We ran PW91 on TiVSi4 (F222, No. 22) and found that its average volume per atom is 13.6 Å³ per atom. When IrRuNi2Si4 (Pm) is calculated with SevenNet-0 (machine-learned potential), the G_VRH is 50.32 GPa and the VRH Young's modulus is 138.7 GPa. When chalcopyrite AgGaS2 (4 GPa) is calculated with RPBE, the calculated bandgap energy is 1.34 eV. As measured, AgGaS2 (I-42d) at ambient pressure has a band gap of 2.7 eV (77 K, photoluminescence excitation). We ran PBEsol on Ga2PSb (R3m, No. 160) (8 GPa) and found that its minimum optical phonon frequency ω_min at the Γ point (imaginary modes negative) is 38.20 cm^-1. We ran PBEsol on ScInO3 (Cm, No. 8) and found that its first-shell ⟨d⟩ at the In site is 2.155 Å. We ran PBEsol on Sc5InN6 (P2/m, No. 10) and found that its hole effective mass (harmonic mean over directions) is 0.417 m_e. We ran PBE+D3(BJ) on FeTaP2I2 (P-6m2, No. 187) ((0001)-plane biaxial strain: -1.6%) and found that its strain component in the direction normal to (0001) is 0.178 %. When Si2GeSn (P3m1, No. 156) ((0001)-plane biaxial strain: +3%) is calculated with PET-OMAD-S (machine-learned potential) (remark: without LO-TO splitting), the highest Γ-point phonon frequency is 361 cm^-1. When GeSiO4 (I41md, No. 109) (under uniaxial strain of +1% in the [110] direction) is calculated with rigid-ion Morse (force field), the average volume per atom is 8.9 Å³ per atom. We ran PBEsol on LiV2O5 (Pmmn) and found that its average volume per atom is 11.4 Å³ per atom. In the lab, LiV2O5 (Cmcm) shows a volume of 12.53 Å³/atom (diffraction). When Co2NiSn2S2 (C2/m, No. 12) is calculated with MACE-MPA-0 (machine-learned potential), the G_VRH is 53.60 GPa and the VRH Young's modulus is 135.9 GPa. When InAlN2 (R3m, No. 160) (1.5 GPa) is calculated with PBEsol, the cell length a is 3.290 Å, the length of lattice vector c is 16.35 Å, the density is 5.518 g/cm3 and the nearest-neighbor distance averaged over all atoms is 1.946 Å. We ran r2SCAN on Cs2TaNbO6 (Fm-3m, No. 225) (remark: doubtful) and found that its hole effective mass (harmonic mean over directions) is 0.607 m_e. When Zr2Ti2NbN5 (Immm, No. 71) is calculated with vdW-DF-cx, the average volume per atom is 10.8 Å³ per atom. When Ag3Na5O4 (I4/mmm) is calculated with MACE-MPA-0 (machine-learned potential), the E_f is -0.93 eV atom⁻¹. We ran PBEsol+D3(BJ) on InGa2Al2N5 (Cm, No. 8) and found that its calculated bandgap energy is 1.67 eV. When TiTa (R-3m, No. 166) is calculated with PBEsol, the density is 10.88 g/cm3, the nearest-neighbor distance averaged over all atoms is 2.910 Å, the cell length a is 2.915 Å, the length of lattice vector c is 14.24 Å and the closest interatomic contact involving titanium is 2.910 Å. When PbFCl (P63/mmc) (-1% uniaxial strain along [0001]) is calculated with HSE06, the calculated bandgap energy is 4.52 eV. As measured, unstrained PbFCl (P4/nmm) has an optical gap of 4.59 eV (single crystal, transmission edge). We ran RPBE on LiB (P63/mmc) and found that its average volume per atom is 11.5 Å³ per atom. When Li2TaNbO6 (R3, No. 146) is calculated with PBEsol, the hole effective mass (harmonic mean over directions) is 1.908 m_e. We ran PET-OMAD-S (machine-learned potential) on Ca3Pb (Pm-3m, No. 221) (under uniaxial strain of +0.8% in the [001] direction) and found that its elastic strain energy is 0.278 meV atom⁻¹ and its applied uniaxial stress (σ > 0 for tension) is 0.360 GPa. We ran r2SCAN on CsKH6SnO6 (R3) (+2% biaxial strain in the (0001) plane) and found that its electron effective mass is 0.43 m_e. We ran SCAN on antiperovskite Mn3AlN (Pm-3m, No. 221) (remark: doubtful) and found that its average volume per atom is 12.0 Å³ per atom. We ran SevenNet-0 (machine-learned potential) on NiFe (R-3m) and found that its average volume per atom is 11.3 Å³ per atom. Measurements on NiFe (P4/mmm) find a volume of 11.49 Å³/atom (diffraction).